DFT results

At the r2SCAN level, In2SnSe5 (P1, triclinic) shows a cell volume per atom of 34 Å³/atom.
At the rev-vdW-DF2 level, Ga3NPAs (P3m1) (at 5 GPa) shows a cell volume per atom of 17 Å³/atom.
According to HSE06, RhAg4 (I4/m, tetragonal) (+1.2% uniaxial strain along [001]) has a cell volume per atom of 17 Å³/atom.
At the rMS-RPBEl level, Nb3V3Ir2 (R32) shows a cell volume per atom of 15 Å³/atom.
At the PBEsol level, Cs2TlGaCl6 (Fm-3m, cubic) shows a cell volume per atom of 31 Å³/atom.
According to HSE06, V4N2PAs (P-6m2, hexagonal) has a cell volume per atom of 11 Å³/atom.
According to PBEsol, Nb3WMo6 (Amm2, orthorhombic) (remark: doubtful: it relaxed to a cell whose proportions differ from the given one's by over 8%) has a cell volume per atom of 16 Å³/atom.
According to HISS, LaCd2SnGe (I4mm, tetragonal) has a cell volume per atom of 25 Å³/atom.
At the optPBE-vdW level, GaSb (gallium antimonide) (Cmc21, orthorhombic) shows a cell volume per atom of 30 Å³/atom.
According to MACE-MPA-0 (machine-learned potential), Nb2N2SO (P-1) has a cell volume per atom of 13 Å³/atom.
At the HSE06 level, HfTiMoNi (P4mm, tetragonal) shows a cell volume per atom of 16 Å³/atom.
According to SevenNet-0 (machine-learned potential), VPt3 (Pm-3m) has a cell volume per atom of 15 Å³/atom. Experimentally, it has a volume of 14.49 Å³/atom (diffraction).
According to HSE06+D3(BJ), ordered In0.375Ga0.625Se0.625S0.375 (P3m1, trigonal) has a cell volume per atom of 24 Å³/atom.
At the LDA level, WIr3 (Pm-3m, cubic) shows a cell volume per atom of 14 Å³/atom. As measured, WIr3 (P63/mmc) has a volume of 14.35 Å³/atom (diffraction).
At the PET-MAD-S 1.6 (machine-learned potential) level, Cd2SnGeAs4 (I-42m) shows a cell volume per atom of 27 Å³/atom.
According to PET-OMat-S (machine-learned potential), CGe2Si7 (R3m, rhombohedral) has a cell volume per atom of 19 Å³/atom.
At the PBEsol level, SrP2O6 (strontium metaphosphate) (C2/m, monoclinic) shows a cell volume per atom of 11 Å³/atom. Experiment gives SrP2O6 (P21/c) a volume of 13.76 Å³/atom (diffraction).
According to SevenNet-0 (machine-learned potential), FeIrRhGe (F-43m) has a cell volume per atom of 14 Å³/atom.
At the LDA level, RbLuS2 (P63/mmc) shows a cell volume per atom of 24 Å³/atom. Experiment gives RbLuS2 (R-3m) a volume of 26.25 Å³/atom (293 K, diffraction).
According to r2SCAN+SOC, AuZn2Ga (P4/mmm) has a cell volume per atom of 16 Å³/atom.
According to r2SCAN, SrNi2Si2N (Fmmm, orthorhombic) has a cell volume per atom of 14 Å³/atom.
At the PBEsol level, MgVSn (P4/nmm, tetragonal) (at 4 GPa) shows a cell volume per atom of 18 Å³/atom.
According to rev-vdW-DF2, Sc3RuAg2 (P4/mmm) has a cell volume per atom of 18 Å³/atom.
According to TM, ZrRh2Cu (P4/mmm, tetragonal) has a cell volume per atom of 15 Å³/atom.